{"compound": "NaCl-type hafnium(IV) carbide", "method": "DFT-LDA", "polycrystalline Poisson's ratio ν (Hill average)": 0.204, "longitudinal sound speed in the polycrystalline material [km/s]": 6.346, "vt (polycrystal) [km/s]": 3.869, "elastic-constant Debye temperature TD [K]": 555.8, "observed": "Poisson's ratio 0.18 (298 K), Debye temperature 553 K (from elastic constants, per gram-atom of alloy)"}
{"compound": "Cs₂TaNbO₆", "space_group": "Fm3̄m, no. 225", "method": "GGA-PBE", "polycrystalline Poisson's ratio ν (Hill average)": 0.225, "longitudinal sound speed in the polycrystalline material [km/s]": 6.588, "vt (polycrystal) [km/s]": 3.925, "elastic-constant Debye temperature TD [K]": 533.9}
{"compound": "Hf₃InN₄", "space_group": "Pm3̄m, no. 221", "method": "r²SCAN", "polycrystalline Poisson's ratio ν (Hill average)": 0.279, "longitudinal sound speed in the polycrystalline material [km/s]": 5.733, "vt (polycrystal) [km/s]": 3.172, "elastic-constant Debye temperature TD [K]": 459.4}
{"compound": "elemental sulfur", "space_group": "Pm3̄m, no. 221", "method": "GGA-PBEsol", "polycrystalline Poisson's ratio ν (Hill average)": 0.410, "longitudinal sound speed in the polycrystalline material [km/s]": 6.175, "vt (polycrystal) [km/s]": 2.416, "elastic-constant Debye temperature TD [K]": 321.1, "observed": "S (Fddd): Debye temperature 188 K (with the velocities taken at room temperature, from ultrasonic velocities, on a single crystal); S (amorphous, glassy): Poisson's ratio 0.379 (273 K)"}
{"compound": "diamond cubic elemental silicon", "space_group": "Fd3̄m, no. 227", "method": "DFT-LDA", "polycrystalline Poisson's ratio ν (Hill average)": 0.231, "estimated Vickers hardness (empirical correlation) [GPa]": 9.502, "longitudinal sound speed in the polycrystalline material [km/s]": 8.743, "vt (polycrystal) [km/s]": 5.172, "elastic-constant Debye temperature TD [K]": 630.2, "observed": "Poisson's ratio 0.28 (cubic), Vickers hardness 12 GPa, longitudinal speed of sound 8.929 km/s (298 K, quasi-isotropic), transverse speed of sound 5.35 km/s (298 K, isotropic average from elastic moduli), Debye temperature 640 K"}
{"compound": "NbFe₂Al", "space_group": "Fm3̄m, no. 225", "system": "same cell size and shape as VFe₂Al", "method": "GGA-PBE", "polycrystalline Poisson's ratio ν (Hill average)": 0.282, "longitudinal sound speed in the polycrystalline material [km/s]": 8.146, "vt (polycrystal) [km/s]": 4.492, "elastic-constant Debye temperature TD [K]": 658.7}
{"compound": "cubic BAs", "space_group": "F-43m", "method": "GGA-PBE", "polycrystalline Poisson's ratio ν (Hill average)": 0.140, "estimated Vickers hardness (empirical correlation) [GPa]": 18.88, "longitudinal sound speed in the polycrystalline material [km/s]": 7.661, "vt (polycrystal) [km/s]": 4.957, "elastic-constant Debye temperature TD [K]": 672.0, "observed": "Poisson's ratio 0.22 (cubic), Knoop hardness 19 GPa, Debye temperature 800 K (zincblende)"}
{"compound": "antifluorite dicalcium germanide", "method": "DFT-LDA", "polycrystalline Poisson's ratio ν (Hill average)": 0.234, "longitudinal sound speed in the polycrystalline material [km/s]": 5.089, "vt (polycrystal) [km/s]": 3.001, "elastic-constant Debye temperature TD [K]": 320.2}
{"compound": "lead(II) titanate", "space_group": "Pm3̄m, no. 221", "system": "P = 5 GPa", "method": "GGA-PBE", "polycrystalline Poisson's ratio ν (Hill average)": 0.280, "longitudinal sound speed in the polycrystalline material [km/s]": 6.317, "vt (polycrystal) [km/s]": 3.493, "elastic-constant Debye temperature TD [K]": 502.7, "observed": "PbTiO3 (tetragonal perovskite, P4mm) at ambient pressure: Poisson's ratio 0.2; PbTiO3 (P4mm) at ambient pressure: Debye temperature 337 K (polycrystal, calorimetric, specific heat)"}
{"compound": "zinc-blende cadmium monosulfide", "space_group": "F4̄3m, no. 216", "method": "DFT-LDA", "polycrystalline Poisson's ratio ν (Hill average)": 0.375, "longitudinal sound speed in the polycrystalline material [km/s]": 4.312, "vt (polycrystal) [km/s]": 1.926, "elastic-constant Debye temperature TD [K]": 225.1, "observed": "CdS (P63mc): Debye temperature 219 K; CdS (hexagonal, P63mc): Poisson's ratio 0.38 (polycrystal, 293 K); CdS (wurtzite, P63mc): longitudinal speed of sound 4.24 km/s, transverse speed of sound 1.84 km/s"}
{"compound": "Cs₂AgYI₆", "space_group": "Fm3̄m, no. 225", "method": "GGA-PBEsol", "remark": "doubtful", "polycrystalline Poisson's ratio ν (Hill average)": 0.330, "longitudinal sound speed in the polycrystalline material [km/s]": 2.607, "vt (polycrystal) [km/s]": 1.312, "elastic-constant Debye temperature TD [K]": 126.1}
{"compound": "willemite-II trisilicon tetranitride", "space_group": "I4̄3d, no. 220", "method": "rev-vdW-DF2", "polycrystalline Poisson's ratio ν (Hill average)": 0.248, "estimated Vickers hardness (empirical correlation) [GPa]": 22.55, "longitudinal sound speed in the polycrystalline material [km/s]": 11.43, "vt (polycrystal) [km/s]": 6.614, "elastic-constant Debye temperature TD [K]": 1023, "observed": "Si3N4 (P63/m): Vickers hardness 1800 kgf/mm² (ceramic, hot-pressed sintered body); Si3N4 (phase not stated): Poisson's ratio 0.27, longitudinal speed of sound 11290 m/s, or 11.29 km/s (ceramic, hot isostatically pressed, acoustic microscopy pulse echo), transverse speed of sound 6.25 km/s (ceramic), Debye temperature 1150 K"}
{"compound": "Rb2PbCl6", "space_group": "Fm-3m", "method": "r²SCAN", "polycrystalline Poisson's ratio ν (Hill average)": 0.285, "longitudinal sound speed in the polycrystalline material [km/s]": 2.581, "vt (polycrystal) [km/s]": 1.416, "elastic-constant Debye temperature TD [K]": 151.1}
{"compound": "La₃TlC", "space_group": "Pm3̄m, no. 221", "method": "GGA-PBE", "polycrystalline Poisson's ratio ν (Hill average)": 0.242, "longitudinal sound speed in the polycrystalline material [km/s]": 3.777, "vt (polycrystal) [km/s]": 2.204, "elastic-constant Debye temperature TD [K]": 236.1}
{"compound": "dimagnesium silicide", "space_group": "Fm3̄m, no. 225", "method": "DFT-LDA", "polycrystalline Poisson's ratio ν (Hill average)": 0.180, "longitudinal sound speed in the polycrystalline material [km/s]": 7.815, "vt (polycrystal) [km/s]": 4.882, "elastic-constant Debye temperature TD [K]": 582.1, "observed": "Poisson's ratio 0.18, Debye temperature 398 K"}
{"compound": "cubic RbCdCl3", "space_group": "Pm-3m", "system": "on the lattice of CsCdCl3", "method": "r²SCAN+rVV10", "polycrystalline Poisson's ratio ν (Hill average)": 0.301, "longitudinal sound speed in the polycrystalline material [km/s]": 3.950, "vt (polycrystal) [km/s]": 2.106, "elastic-constant Debye temperature TD [K]": 229.3}
{"compound": "L12 Au₃Ag", "space_group": "Pm3̄m, no. 221", "method": "GGA-PBEsol", "polycrystalline Poisson's ratio ν (Hill average)": 0.409, "longitudinal sound speed in the polycrystalline material [km/s]": 3.436, "vt (polycrystal) [km/s]": 1.345, "elastic-constant Debye temperature TD [K]": 176.2}
{"compound": "RbSnBr3", "space_group": "Pm-3m", "method": "DFT-LDA", "polycrystalline Poisson's ratio ν (Hill average)": 0.327, "longitudinal sound speed in the polycrystalline material [km/s]": 3.030, "vt (polycrystal) [km/s]": 1.535, "elastic-constant Debye temperature TD [K]": 154.1}
{"compound": "VFeSb", "space_group": "F-43m", "system": "on the lattice of NbFeSb", "method": "r²SCAN", "remark": "doubtful", "polycrystalline Poisson's ratio ν (Hill average)": 0.357}
{"compound": "Rb₂WCl₆", "space_group": "Fm3̄m, no. 225", "method": "GGA-PBEsol", "polycrystalline Poisson's ratio ν (Hill average)": 0.269, "longitudinal sound speed in the polycrystalline material [km/s]": 2.589, "vt (polycrystal) [km/s]": 1.456, "elastic-constant Debye temperature TD [K]": 161.6}
{"compound": "δ-vanadium(III) nitride", "method": "GGA-PBEsol", "polycrystalline Poisson's ratio ν (Hill average)": 0.285, "longitudinal sound speed in the polycrystalline material [km/s]": 9.502, "vt (polycrystal) [km/s]": 5.208, "elastic-constant Debye temperature TD [K]": 848.2, "observed": "Debye temperature 420 K (B1, calorimetric, computed per mole of metal atoms, not per mole of all atoms, low-temperature specific heat); VN (Fm-3m): Poisson's ratio 0.256 (film, VRH average of measured elastic constants)"}
{"compound": "aluminum monophosphide", "space_group": "F4̄3m, no. 216", "system": "same cell size and shape as AlAs", "method": "r²SCAN", "polycrystalline Poisson's ratio ν (Hill average)": 0.163, "longitudinal sound speed in the polycrystalline material [km/s]": 7.570, "vt (polycrystal) [km/s]": 4.805, "elastic-constant Debye temperature TD [K]": 554.2, "observed": "unstrained AlP (F-43m): Debye temperature 687 K (300 K)"}
{"compound": "vacancy-ordered double perovskite cesium chlorostannate", "space_group": "Fm3̄m, no. 225", "method": "DFT-LDA", "polycrystalline Poisson's ratio ν (Hill average)": 0.281, "longitudinal sound speed in the polycrystalline material [km/s]": 2.875, "vt (polycrystal) [km/s]": 1.585, "elastic-constant Debye temperature TD [K]": 173.3}
{"compound": "Sn₅C₃", "space_group": "P4̄3m, no. 215", "method": "r²SCAN", "polycrystalline Poisson's ratio ν (Hill average)": 0.297, "estimated Vickers hardness (empirical correlation) [GPa]": 6.386, "longitudinal sound speed in the polycrystalline material [km/s]": 4.775, "vt (polycrystal) [km/s]": 2.565, "elastic-constant Debye temperature TD [K]": 312.4}
{"compound": "niobium iron antimonide", "space_group": "F4̄3m, no. 216", "method": "r²SCAN", "polycrystalline Poisson's ratio ν (Hill average)": 0.288, "longitudinal sound speed in the polycrystalline material [km/s]": 5.874, "vt (polycrystal) [km/s]": 3.205, "elastic-constant Debye temperature TD [K]": 411.3, "observed": "Debye temperature 375 K (polycrystal, calorimetric, C/T vs T² fit below 11 K)"}
{"compound": "YPdCd", "space_group": "F4̄3m, no. 216", "method": "GGA-PBE", "polycrystalline Poisson's ratio ν (Hill average)": 0.378, "longitudinal sound speed in the polycrystalline material [km/s]": 3.694, "vt (polycrystal) [km/s]": 1.637, "elastic-constant Debye temperature TD [K]": 188.7}
{"compound": "RbCl", "space_group": "Fm-3m", "system": "on the lattice of KCl", "method": "GGA-PBE", "polycrystalline Poisson's ratio ν (Hill average)": 0.348, "observed": "unstrained RbCl (rock salt, Fm-3m): Poisson's ratio 0.296 (300 K, Hill average of single-crystal elastic constants, resonance)"}
{"compound": "cadmium dichloride", "space_group": "R3̄m, no. 166", "method": "rVV10", "remark": "doubtful", "polycrystalline Poisson's ratio ν (Hill average)": 0.308}
{"compound": "Zr₃Sc", "space_group": "Pm3̄m, no. 221", "system": "same cell size and shape as CeZr₃", "method": "GGA-PBE", "polycrystalline Poisson's ratio ν (Hill average)": 0.294, "longitudinal sound speed in the polycrystalline material [km/s]": 4.567, "vt (polycrystal) [km/s]": 2.465, "elastic-constant Debye temperature TD [K]": 282.4}
{"compound": "FeSi-type OsSi", "space_group": "P213", "method": "GGA-PBE", "polycrystalline Poisson's ratio ν (Hill average)": 0.314}
{"compound": "vacancy-ordered double perovskite cesium hexachlorotellurate(IV)", "space_group": "Fm3̄m, no. 225", "method": "GGA-PBEsol", "polycrystalline Poisson's ratio ν (Hill average)": 0.266, "longitudinal sound speed in the polycrystalline material [km/s]": 2.365, "vt (polycrystal) [km/s]": 1.336, "elastic-constant Debye temperature TD [K]": 140.4}
{"compound": "B3 silver monobromide", "method": "PBE+D3(BJ)", "polycrystalline Poisson's ratio ν (Hill average)": 0.472, "longitudinal sound speed in the polycrystalline material [km/s]": 2.577, "vt (polycrystal) [km/s]": 0.593, "elastic-constant Debye temperature TD [K]": 64.76, "observed": "AgBr (Fm-3m): longitudinal speed of sound 3.06 km/s (low temperature, LA phonon velocity near zone centre), Debye temperature 140 K (calorimetric); AgBr (rock salt, Fm-3m): Poisson's ratio 0.399 (single crystal, 300 K, Hill average of measured single-crystal constants, ultrasonic pulse)"}